Calculated properties

Task: estimate the r2SCANh result for Ta8Cu24Se31S (space group #160).
Answer: theoretical band gap with spin-orbit coupling 2.37 eV, density 6.16 g/cm³ and energy above competing phases -1 meV/atom

Measurements on PbO2 (P42/mnm) find a volume of 13.88 Å³/atom (diffraction).
Q: What does vdW-DF-cx give for pyrite-type PbO2?
A: The volume is 13.1 Å³ per atom.

Task: estimate the derived from HSE06, and from the study of self-trapping (r2SCAN, with the carrier's self-interaction removed), with any spin-orbit correction result for BaGe2O5 (space group #64).
Answer: theoretical band gap, with any spin-orbit shift, less the depth of the self-trapped hole's level 1.88 eV

Task: estimate the r2SCAN+rVV10 result for CdCaSe2 (space group #115).
Answer: hole mass in the lightest direction 2.54 mₑ, hole mass in the heaviest direction 5.40 mₑ, distance from the holes' edge to the other spin's 0.00 eV and holes' distance to the next band at their edge 0.00 eV

Task: estimate the G0W0@r2SCAN result for RbSbB2O6 (space group #31).
Answer: theoretical excess of the least direct gap over the band gap by G0W0, before the exciton 0.47 eV

Q: What does r²SCAN give for the (100) surface of Na2CuP (space group Cmcm)?
A: The ionization energy is 2.34 eV.

Q: What does RPBE give for a (20-1) slab of Mo2Er2C3 (space group #12)?
A: The adsorption energy of CO by RPBE is -2.11 eV.

Q: What does the RPA on parting layers (on PBEsol's orbitals, with r2SCAN+rVV10's spacing and relaxation) give for GaTeI (space group #58)?
A: The exfoliation energy by the RPA is 10.9 meV/Å².

Q: What does r2SCAN+rVV10 give for InY3Se6 (space group #36)?
A: The volume is 26.5 Å³ per atom.

Q: What does r²SCAN give for a (11-2) slab of MoCa3O6 (space group #14)?
A: The surface energy is 1.06 J/m².

Task: estimate the HSE06 result for Be2ZnS3 (space group #43).
Answer: theoretical band gap 4.09 eV

Q: What does r²SCAN give for Zr5CrBa24O36 (space group #2)?
A: The shear modulus is 39 GPa and the Young's modulus is 102 GPa.